DFT results

Calculations on the (110) surface of Cs2KIrF6 (Fm-3m) (6.4 Å film) with HISS yield a valence band maximum below the vacuum level of 5.63 eV.

Calculations on an atomically thin sheet of indium gallium selenide (In$_{3}$GaSe$_{4}$) (Pm, #6) (1 layer) with HSE06@PBE (remark: doubtful) yield a valence band maximum below the vacuum level of 6.37 eV.

Calculations on Cu$_{2}$Ge$_{3}$O$_{8}$(100) (C2/m, #12) (14.4 Å film) with mBEEF (remark: not the ground state) yield a valence band maximum below the vacuum level of 6.20 eV.

Calculations on an atomically thin sheet of SnInSbTe$_{4}$ (R3m, #160) (1 layer) with mBEEF (remark: doubtful) yield a valence band maximum below the vacuum level of 5.51 eV.

With rev-vdW-DF2, we obtain for a sheet of InGa2Te2Se (Cm) (1 layer) a valence band maximum below the vacuum level of 5.24 eV.

With PBEsol, we obtain for the (100) face of lead tin sulfide (Pb$_{2}$SnS$_{3}$) (Immm, #71) (8.3 Å film) a valence band maximum below the vacuum level of 4.47 eV.

Calculations on the (010) face of potassium sodium iodide (K$_{3}$Na$_{2}$I$_{5}$) (Immm, #71) (10.3 Å film) with r2SCAN yield a valence band maximum below the vacuum level of 5.97 eV.

Calculations on AgBiSF$_{2}$(110) (Cmcm, #63) (11.0 Å film) with vdW-DF-cx yield a valence band maximum below the vacuum level of 6.12 eV.

With r²SCAN+rVV10, we obtain for tellurium(IV) oxide(010) (Fdd2, #43) (10.6 Å film) a valence band maximum below the vacuum level of 6.08 eV.

Calculations on an atomically thin sheet of Hf$_{4}$ZrS$_{5}$Se$_{5}$ (Cm, #8) (2 layers) with r²SCAN+D3(BJ) (remark: doubtful) yield a valence band maximum below the vacuum level of 6.06 eV.

Calculations on GeSiC$_{2}$(100) (Ama2, #40) (5.3 Å film) with r²SCAN+SOC yield a valence band maximum below the vacuum level of 5.04 eV.

With PBEsol, we obtain for the (101) face of strontium beryllium nitride (SrBe$_{2}$N$_{2}$) (I4/mcm, #140) (8.9 Å film) a valence band maximum below the vacuum level of 3.81 eV.

With PBEsol, we obtain for the (100) face of potassium titanium fluoride (K$_{2}$TiF$_{5}$) (Immm, #71) (8.0 Å film) a valence band maximum below the vacuum level of 1.78 eV.

Calculations on α-La$_{2}$WO$_{6}$(100) (11.0 Å film) with HISS+SOC yield a valence band maximum below the vacuum level of 8.61 eV.

Calculations on an atomically thin sheet of Ge$_{2}$SSe (Pmc2$_{1}$, #26) (2 layers) with PBE0@PBE (remark: doubtful) yield a valence band maximum below the vacuum level of 5.10 eV. When Ge2SSe (alloy, Pnma) is measured, the ionisation energy is 5.6 eV (XPS).

Calculations on the (010) surface of SrTlO2Br (P21/m) (8.7 Å film) with r2SCAN yield a valence band maximum below the vacuum level of 5.79 eV.